Computed values

According to PBE, the neutral As vacancy (VAs) (site 2 of 3) in Ga2Al3P2As3 (Cm, no. 8) (periodic cell with 30 atoms) has a theoretical widest gap near the Fermi level of 0.783 eV and a theoretical gap between filled and empty levels of 0.036 eV.
Measurements on MgZnO2 (alloy, P63mc) find a band gap of 4.5 eV (film). According to HSE06, a Fe dopant on a Zn site (FeZn) in MgZnO2 (R3m, no. 160) (biaxially strained by +3% in the (0001) plane ({111} in cubic notation), substituted fraction 1/7) has a theoretical widest gap near the Fermi level of 1.815 eV, a theoretical gap between filled and empty levels of 0.743 eV, a net spin moment of the cell of 4.007 μB and a largest spin moment on one atom of 3.607 μB.
In the lab, La2Ti2O7 (monoclinic perovskite, P21) shows a band gap of 3.8 eV. According to HSE06, orthorhombic La2Ti2O7 (Cmc2_1, no. 36) has a theoretical widest gap near the Fermi level of 4.439 eV and a theoretical gap between filled and empty levels of 4.439 eV.
At the PBE+D3(BJ) level, GeSi3O8 (Cmmm) shows a theoretical widest gap near the Fermi level of 3.865 eV and a theoretical gap between filled and empty levels of 3.865 eV.
Experimentally, undoped Sn3N4 (γ, spinel, Fd-3m) has a band gap of 1.6 eV (direct, approximate). According to LDA, the neutral N vacancy (VN) (site 2 of 4) in Sn3N4 (P31c, no. 159) (periodic cell with 28 atoms) has a theoretical widest gap near the Fermi level of 1.037 eV and a theoretical gap between filled and empty levels of 0.000 eV.
According to PBE, a Si dopant on an As site (SiAs) (next to 2 Al and 2 Ga) in Ga2AlAs3 (Imm2, no. 44) (16.7% Si doping) has a theoretical widest gap near the Fermi level of 0.498 eV and a theoretical gap between filled and empty levels of 0.000 eV.
At the HSE06@PBE level, the neutral S vacancy (VS) in a sheet of MoS2 (36-atom simulation cell, biaxially strained in-plane by +1.5%) shows a theoretical widest gap near the Fermi level of 1.646 eV and a theoretical gap between filled and empty levels of 1.646 eV.
When undoped ZnS (sphalerite, F-43m) is measured, the band gap is 3.6 eV. At the PBE+D3 level, an As dopant on a S site (AsS) (site 3 of 6) in 18R-ZnS (16.7% As doping) shows a theoretical widest gap near the Fermi level of 0.661 eV and a theoretical gap between filled and empty levels of 0.000 eV.